1. ReCu3Al2 in P4/nmm: r²SCAN+rVV10 mass per unit volume 9.43 g cm⁻³, E_hull (compound itself excluded from the hull) 9 meV/atom, cohesive energy of the solid 4.89 eV/atom, D(EF) 0.25 per eV per atom
2. Ca₂CdP₂ in #36: GW (G0W0@r²SCAN) calculated electronic band gap 2.3 eV [experimental value: optical gap = 1.98 eV (at an unstated temperature, by optical measurements)]
3. Pb₂TeI₂ in #164, carriers: electrons: full matrix elements in PBEsol, on HSE06's bands mobility of electrons from a full-matrix-element calculation 120 cm² V⁻¹ s⁻¹
4. wurtzite CuH: r²SCAN with independent particles and HSE06's gap photovoltaic efficiency limit for an absorber thickness of 50 nm 5.3 %
5. rocksalt AgBr: r2SCAN meta-GGA enthalpy of formation -0.5 eV/atom [experimental value: formation enthalpy = -100.4 kJ/mol (bromargyrite, 298 K)]
6. Ba2Al2I in P63/mmc: r2SCAN meta-GGA room-temperature resistivity 98 μΩ cm
7. Ba₂B₃S₆F in #174: HSE06 hybrid DFT atomic volume 28 Å^3/atom
8. PtSnS in #29: HSE06 with spin-orbit coupling minimum direct gap minus fundamental gap from HSE06 with spin-orbit coupling 0.20 eV, HSE06 energy gap without minus with spin-orbit interaction -0.01 eV
9. Re₃B₄C in #187: r2SCAN meta-GGA atomic volume 9 Å^3/atom
10. LiOsGa2 in Fm-3m: r2SCAN meta-GGA total magnetic moment per atom 0.0 μ_B/atom
11. MgPdPt₃In₃ in #166: DFT (PBEsol) atomic volume 17 Å^3/atom
12. hexagonal La₂O₂S: r2SCAN meta-GGA atomic volume 20 Å^3/atom [experimental value: volume = 19.70 Å³/atom (diffraction)]
13. CsScIn₄Te₈ in #12: r²SCAN+rVV10 atomic volume 35 Å^3/atom
14. scheelite-type LuVO4 in I41/a: DFT (PBEsol) calculated electronic band gap 2.5 eV [experimental value: LuVO4 (I41/amd): band gap = 3.76 eV (optical absorption)]
15. KLi3Ta4O12 in Im-3: r²SCAN+rVV10 mass per unit volume 7.42 g cm⁻³, cohesive energy of the solid 6.62 eV/atom
16. CsClF₄ in #65: HSE06 hybrid DFT calculated minimum direct energy gap 5.87 eV, mass per unit volume 3.23 g cm⁻³, E_hull (compound itself excluded from the hull) 22 meV/atom